Simulation summary

| Crystal | Space group | Case | Method | Remark | Result | expt. |
|---|---|---|---|---|---|---|
| SrNb2O5 | Cmmm | - | r²SCAN | - | bulk modulus B_0 203 GPa | - |
| YAgSe₂ | C2/m, monoclinic | ε_biax = +3% in the (100) plane, all other strains zero | HSE06 | - | theoretical smallest direct gap 2.780 eV | - |
| SrBi2O6 | P-31m | at 5 GPa | r²SCAN | - | harmonic mean of the directional hole effective masses 3.465 mₑ | - |
| CoNiCu₃ | Imm2, orthorhombic | - | rMS-RPBEl | doubtful: it includes the strain energy of another functional's geometry | ΔE_f 0.05 eV atom⁻¹ | - |
| C2H4As4 | Cc | - | TM | - | theoretical band gap 1.52 eV | - |
| VCo₂Al | P4/mmm, tetragonal | - | MACE-MPA-0 (machine-learned potential) | - | bulk modulus B_0 182 GPa | - |
| Sc₄TeS₂ | Cmcm, orthorhombic | biaxially strained by +0.5% in the (010) plane | r²SCAN | - | maximum first-shell bond length around scandium 2.604 Å; out-of-plane strain normal to (010) -0.591 % | - |
| Ti₄RuFe₃ | I4/mmm, tetragonal | ordering with I4/mmm symmetry, 50% of pairs unlike | PBEsol | - | V/N 12.8 Å3/atom | - |
| Sr2TeI2 | R-3m | - | r2SCAN+D3(BJ) | - | bulk modulus B_0 16 GPa | - |
| Ir3Cu2Zn3 | Immm | - | SevenNet-l3i5 (machine-learned potential) | - | bulk modulus B_0 181 GPa | - |
| TlMnOSe | P4/nmm, tetragonal | - | r2SCAN+rVV10 | - | average DOS within approximately ±0.2 eV of the Fermi level 0.472 states/eV per atom; spin polarization near the Fermi level 81.00 %; maximum local spin moment 4.094 μB | - |
| Ba₅Mg | P-62m, hexagonal | - | r2SCAN+SOC | - | V/N 54.8 Å3/atom | - |
| PbSe (lead monoselenide) | Cmcm, orthorhombic | - | rev-vdW-DF2 | - | V/N 28.7 Å3/atom | PbSe (Fm-3m): volume = 28.45 Å³/atom (120 K, diffraction) |
| BeTe (beryllium telluride) | F-43m, cubic | +2.4% strain along [110], no Poisson relaxation | GFN1-xTB (tight binding) | - | strain energy per atom 6.593 meV per atom; stress along the uniaxial loading direction (positive for tension) 4.022 GPa | - |
| Sb₄N₆S | Pnnm, orthorhombic | - | LDA | doubtful: it includes the strain energy of another functional's geometry | ΔE_f 0.77 eV atom⁻¹ | - |
| Co₂Cu₅Al | R-3m, rhombohedral | - | r²SCAN | - | magnetization M 0.45 μB per atom | - |
| CuGe₂Bi₃ | Cc, monoclinic | at a pressure of 1 GPa | PET-OMAD-S (machine-learned potential) | - | V/N 29.8 Å3/atom | - |
| AgCrF₅ | Immm, orthorhombic | ferromagnetic configuration | PBEsol | - | spin polarization near the Fermi level 83.69 %; maximum local spin moment 2.039 μB | - |
| ScTaFeGe₂ | C2/m, monoclinic | - | GAM | - | ΔE_f -0.24 eV atom⁻¹ | - |
| CoNi₂Ge | P4/mmm, tetragonal | - | PBEsol | - | average DOS within approximately ±0.2 eV of the Fermi level 0.933 states/eV per atom; mean magnitude of the group velocity on the Fermi surface 1.634 10⁵ m/s; spin polarization near the Fermi level -46.61 %; maximum local spin moment 0.629 μB | - |
| Ti₂VSn | P4₂/mmc, tetragonal | - | TM | - | average DOS within approximately ±0.4 eV of the Fermi level 1.255 states/eV per atom; spin polarization near the Fermi level 0.04 %; maximum local spin moment 1.489 μB | - |
| Pt₃Pd₂In | Fddd, orthorhombic | - | PET-OMAD-S (machine-learned potential) | - | Voigt–Reuss–Hill shear modulus 59.81 GPa; VRH-averaged elastic modulus E 163.6 GPa; polycrystalline Poisson's ratio ν (Hill average) 0.368; longitudinal sound velocity v_l (polycrystalline) 4.180 km/s; transverse elastic wave velocity in the polycrystal 1.911 km/s; Debye temperature from elastic constants 257.6 K | - |
| Na2ScInCl6 | R3 | +0.75% uniaxial strain along [1-100] | r²SCAN | doubtful | electron band mass 5.49 mₑ | - |
| ordered Sr₀.₅Ca₁.₅RuGa | Cm, monoclinic | strained +3.38% in shear between [010] and [100] | HSE06 | - | average DOS within approximately ±0.4 eV of the Fermi level 0.552 states/eV per atom; strain energy per atom 1.641 meV per atom; shearing stress (τ) 0.528 GPa | - |
| Nb₂VS₄Te₂ | P3m1, trigonal | - | r2SCAN+D3(BJ) | - | V/N 21.8 Å3/atom | - |
| Ti6Nb3FeRu2 | Cmmm | - | MACE-MPA-0 (machine-learned potential) | - | V/N 15.8 Å3/atom | - |
| SnGeO3 | P21/m | - | rSCAN | doubtful: it includes the strain energy of another functional's geometry | ΔE_f -1.51 eV atom⁻¹ | - |
| tetragonal CaTiO3 | I4/mcm | +0.75% uniaxial strain along [110] | PBEsol | doubtful | electron band mass 0.75 mₑ | - |
| HfPoSe4 | P2/m | - | LAK | doubtful: it includes the strain energy of another functional's geometry | ΔE_f -0.72 eV atom⁻¹ | - |
| Rb5AgO2S | P4/mmm | - | evGW@r2SCAN | - | theoretical band gap 3.53 eV | - |
| Zr₆CSn | R-3, rhombohedral | - | MS-B86bl | - | ΔE_f -0.42 eV atom⁻¹ | - |
| CaYPd₄Si₂P₂ | P4mm, tetragonal | - | PET-OMat-S (machine-learned potential) | - | V/N 17.1 Å3/atom | - |